Simulation summary

compound	space group	theory	volume [Å^3/atom]	experiment
cubic HgF₂	-	r2SCAN+D4	14.1	volume = 14.17 Å³/atom (diffraction)
Ca2ZnSi2O7	P-421m	GGA-PBEsol	12.6	volume = 12.80 Å³/atom (diffraction)
NdB₄	P4/mbm	rVV10	10.9	volume = 10.56 Å³/atom (diffraction)
TaCl4	C2/m	vdW-DF2	26.4	volume = 24.57 Å³/atom (diffraction)